DFT results

r2SCAN meta-GGA gives YbTe (space group Fm-3m) a lattice parameter a of 6.275 Å. When it is measured, a = 6.34 Å (NaCl type).
DFT (PBEsol) predicts that Ba$_3$Ho$_2$P$_4$S$_{16}$ (space group Pbcn, #60) has a lattice parameter a of 18.894 Å, a b of 10.179 Å and a length of lattice vector c of 12.488 Å. Experimentally, it has a = 19.088, b = 10.248, c = 12.565 Å (293 K, diffraction, on the paper's own axes).
r2SCAN0 gives In$_4$Se$_3$ (space group Pnnm, #58) a lattice parameter a of 12.444 Å, a b of 15.820 Å and a length of lattice vector c of 4.064 Å. When In4Se3 (Pnnm) is measured, a = 15.297, b = 12.308, c = 4.081 Å (orthorhombic layered, X-ray diffraction, on the paper's own axes).
DFT (PBEsol) predicts that CdCl2-type NiI2 (space group R-3m) has a lattice parameter a of 3.844 Å and a length of lattice vector c of 19.351 Å. In the lab, it shows a = 3.91, c = 19.67 Å (C19).
AM05 predicts that wurtzite CdS (space group P6$_3$mc, #186) has a lattice parameter a of 4.137 Å and a length of lattice vector c of 6.730 Å. Experiment gives it a = 4.136, c = 6.713 Å (hexagonal).
revPBE predicts that YAg$_2$ (space group I4/mmm, #139) has a lattice parameter a of 3.785 Å and a length of lattice vector c of 9.344 Å. In the lab, YAg2 (I4/mmm) shows a = 3.701, c = 9.201 Å (MoSi2 type).
r2SCAN meta-GGA gives Lu$_5$Sn$_3$ (space group P6$_3$/mcm, #193) a lattice parameter a of 8.717 Å and a length of lattice vector c of 6.356 Å.
vdW-DF2 predicts that NH4Cl (space group P-43m) has a lattice parameter a of 3.913 Å.